Calculated properties

compound; symmetry; system; experiment; method; mean atomic volume [Å3/atom]
Rb2NbBr6 (rubidium niobium bromide); C2/m; -; -; PBEsol; 31.6
BaPr2Sc2O7 (barium praseodymium scandium oxide); I4/mmm; -; -; PBEsol; 14.0
Hg3Zn4Te7; R3m; -3% biaxial strain in the (0001) plane; -; r2SCAN; 30.2
HfRh intermetallic; Pmma; -; HfRh (Pm-3m): volume 16.80 Å³/atom (diffraction); PBEsol; 16.9